First-principles data

Within DFT-PBE, tetragonal OSeZr [No. 129] is found to have a bulk elastic modulus of 143 GPa.
trigonal AlGaSb2 [No. 156] was studied in DFT-r2SCAN, where its VRH shear modulus G equals 33.06 GPa, its VRH-averaged elastic modulus E equals 82.48 GPa, its elastic modulus C11 equals 103.1 GPa, its elastic modulus C12 equals 34.92 GPa and its elastic modulus C13 equals 23.25 GPa.
monoclinic hafnia was studied in r2SCAN+D3(BJ), where its calculated minimum direct band gap equals 4.683 eV. Experimentally, HfO2 (P21/c) has a smallest direct gap of 5.61 eV (monoclinic, powder, 300 K, diffuse reflectance).
trigonal lanthanum yttrium oxide [No. 156] (+1.5% uniaxial strain along [0001]) was studied in DFT-PBEsol, where its frequency of the lowest Γ-point optical mode (negative values denote imaginary frequencies) equals 116.8 cm-1.
Within HSE03, CuAu-ordered AlGaN2 is found to have a calculated minimum direct band gap of 3.954 eV.
tetragonal GeO2Sn [No. 99] was studied in DFT-r2SCAN (remark: doubtful: it includes the strain energy of another functional's geometry), where its ΔEf equals -1.26 eV/atom.
Within DFT-PBE, rhombohedral IGZO [No. 160] (+1.5% biaxial strain in the (0001) plane, other dimensions held) (remark: doubtful) is found to have a hole effective mass (harmonic mean over directions) of 0.955 m_0.
Within DFT-PBE, OsAs2 [Pnnm] (on the lattice of FeAs2) is found to have a bulk elastic modulus of 294 GPa.
Within DFT-PBEsol, tetragonal lithium scandate [No. 141] is found to have a ΔEf of -3.10 eV/atom.
Within DFT (LDA), orthorhombic Ba2Se6TiZr [No. 25] (at 6 GPa) is found to have an atomic volume of 24.2 Å3/atom.
Within MACE-MPA-0 (machine-learned potential), rhombohedral Li2O6TiW [No. 146] (-2.4% uniaxial strain along [0001]) is found to have an energy relative to the unstrained structure of 3.274 meV/atom and a tension-positive uniaxial stress of -4.122 GPa.
monoclinic O8Ti3V [No. 8] was studied in DFT-PBEsol, where its bulk elastic modulus equals 195 GPa.
Within DFT-PBEsol, a two-dimensional structure of GeSb2SeTe3 (remark: doubtful) is found to have an electron affinity χ of 4.31 eV.
Within DFT-PBEsol, wurtzite LiBr [P63mc] (-4.5% uniaxial strain along [1-100]) is found to have an atomic volume of 24.2 Å3/atom. In experiments on unstrained LiBr (Fm-3m), the volume is 20.81 Å³/atom (diffraction).
Within PBE+D3(BJ), trigonal MoS2Se2Ti [No. 156] (-0.5% uniaxial strain along [1-100]) is found to have an energy relative to the unstrained structure of 0.246 meV/atom and a tension-positive uniaxial stress of -0.731 GPa.
Within DFT-PBE, hcp copper (at 3 GPa) is found to have an atomic volume of 11.6 Å3/atom. When Cu (Fm-3m) at ambient pressure is measured, the volume is 11.81 Å³/atom (diffraction).
monoclinic Al2AsGa2P3 [No. 6] was studied in DFT-PBEsol, where its hole effective mass (harmonic mean over directions) equals 0.295 m_0.
Within GLLB-SC, trigonal SeSiSr3 [No. 156] (remark: doubtful) is found to have a conduction-band effective mass of 0.25 m_0.
Within PET-OMAD-S (machine-learned potential), orthorhombic CdMg2O4Zn [No. 38] (-1.2% biaxial strain in the (001) plane) is found to have an atomic volume of 13.3 Å3/atom.
CsCl-type cesium bromide [No. 221] (+1.2% biaxial strain in the (110) plane) was studied in HSE06@PBE, where its calculated minimum direct band gap equals 5.658 eV. Measurements on unstrained CsBr (Pm-3m) find a band gap of 7.3 eV.
Within DFT-r2SCAN, tetragonal Bi2OSr4 [No. 139] (remark: without LO-TO splitting) is found to have a highest Γ-point phonon frequency of 284 cm-1.
Within DFT (LDA), Ta4WC5 [C2/m] is found to have an electronic density of states near the Fermi level (within about 0.2 eV) of 0.327 states/eV per atom.
La2SSe2 [P-6m2] (+2.4% biaxial strain in the (10-10) plane) was studied in DFT-PBE, where its energy relative to the unstrained structure equals 7.528 meV/atom and its average in-plane stress (σxx + σyy)/2 (tensile > 0) equals 1.416 GPa.
Within SevenNet-l3i5 (machine-learned potential), BiScO3 [Pnma] (+3% uniaxial strain along [100], other dimensions held) is found to have an energy relative to the unstrained structure of 8.311 meV/atom and a tension-positive uniaxial stress of 6.469 GPa.